Calculations on Ti3CN (R-3) with PBE yield a heat of formation of -1.21 eV/atom.

With PBE, we obtain for cubic perovskite SrNbO3 (Pm-3m) a heat of formation of -2.81 eV/atom.

Calculations on Y2GaAl3N6 (Cm) with MACE-MPA-0+D3(BJ) (machine-learned potential) yield a heat of formation of -1.30 eV/atom.

Measurements on BN (P63mc) find a formation enthalpy of -263.2 kJ/mol (powder, 298.15 K, fluorine bomb calorimetry). With PET-OMAD-S (machine-learned potential), we obtain for w-BN (P63mc) (remark: doubtful: it includes the strain energy of another functional's geometry) a heat of formation of -1.37 eV/atom.

With LDA, we obtain for Hg2PBr (R3m) a heat of formation of -0.19 eV/atom.

With SCAN, we obtain for NbTi3Si8 (Pmm2) (remark: doubtful: it includes the strain energy of another functional's geometry) a heat of formation of -0.49 eV/atom.

Calculations on In5GaAlN7 (R3m) with BLYP (remark: doubtful: it includes the strain energy of another functional's geometry) yield a heat of formation of -0.21 eV/atom.

With revTPSS, we obtain for CsNaH2 (R-3m) (remark: doubtful: it includes the strain energy of another functional's geometry) a heat of formation of -0.16 eV/atom.